DFT results

AM05 gives trigonal In2ScN3 (No. 164) a calculated widest gap in the density of states around E_F of 1.173 eV and a calculated energy gap between occupied and unoccupied states of 1.173 eV.

DFT (PBEsol) gives orthorhombic AlAgSe2 (No. 43) a calculated E_gap of 1.08 eV. As measured, AlAgSe2 (I-42d) has a band gap of 2.5 eV.

DFT (r2SCAN) gives cubic TiS2 (Fd-3m) an E_f of -1.50 eV/atom. As measured, TiS2 (hexagonal, P-3m1) has a formation enthalpy of -407.1 kJ/mol (298 K).

rVV10 gives TiMoSeTe3 (P-1) a DOS near E_F (about ±0.4 eV) of 0.708 states/eV per atom.

DFT (PBEsol) predicts that S_{F} in cubic LuF3 (No. 221) (on 1 of 24 sublattice sites) has a net spin magnetic moment per cell of 1 μB and a highest spin moment of any atom of 0.713 μB.

hybrid DFT (HSE06) predicts that a neutral S-on-Te antisite (site 2 of 5) in Cd5ZnSTe5 (P3m1) (36-atom cell) has a calculated widest gap in the density of states around E_F of 1.027 eV and a calculated energy gap between occupied and unoccupied states of 1.027 eV.

r2SCAN+rVV10 predicts that Fe_{Ru} in B2 RuTi (on 1 of 16 sublattice sites) has a DOS near E_F (about ±0.4 eV) of 0.252 states/eV per atom.

DFT (LDA) gives the monoclinic Bi2Ge2O7 (110) surface (No. 12) (11.3 Å thin film) an ionization energy of 6.47 eV.

DFT (r2SCAN) predicts that Te_{Sb} (site 3 of 3) in tetragonal ordered In0.8Al0.2Sb (No. 119) (with 4% tellurium) has a cell length a of 4.589 angstrom, a unit-cell edge length c of 32.56 angstrom, a mean distance between the dopant and its 4 nearest neighbours of 2.945 angstrom and a volume change per atom of 0.885 %.

hybrid DFT (HSE06) predicts that the monoclinic Ga2AgSc2 (010) surface (No. 12) (6.3 Å thin film) (remark: doubtful: it includes the strain energy of another functional's geometry) has a γ_surf of 1.50 J/m^2.

PET-MAD-S 1.6 (machine-learned potential) gives orthorhombic Pd5Ir2Zn (No. 74) a polycrystalline shear modulus in the Voigt-Reuss-Hill approximation of 67.23 GPa, a Hill Young's modulus E_H of 180.7 GPa, a highest Gamma-point phonon wavenumber of the calculated cell of 220.9 cm-1, a Poisson's ratio (Hill) of 0.344, a longitudinal wave speed c_L in a polycrystal of 4.471 km/s and a S-wave velocity of the polycrystalline material of 2.181 km/s.

SG4 gives tetragonal Ir5Ge7 (No. 107) a DOS near E_F (about ±0.4 eV) of 0.391 states/eV per atom.

hybrid DFT (HSE06) predicts that the monoclinic InZnGeAs3 (010) surface (No. 8) (6.1 Å thin film) has a calculated smallest direct gap of 0.801 eV.

hybrid DFT (HSE06) predicts that a neutral La vacancy in La2FeAlO6 (I4/m) (40-atom cell) (remark: not the ground state; doubtful) has a calculated widest gap in the density of states around E_F of 1.572 eV.

hybrid DFT (HSE06) predicts that trigonal NiHf6Se2 (No. 157) has a DOS near E_F (about ±0.4 eV) of 0.454 states/eV per atom.

r2SCAN+D3(BJ)-ATM predicts that trigonal ordered InP0.75As0.25 (No. 156) has an E_f of -0.36 eV/atom.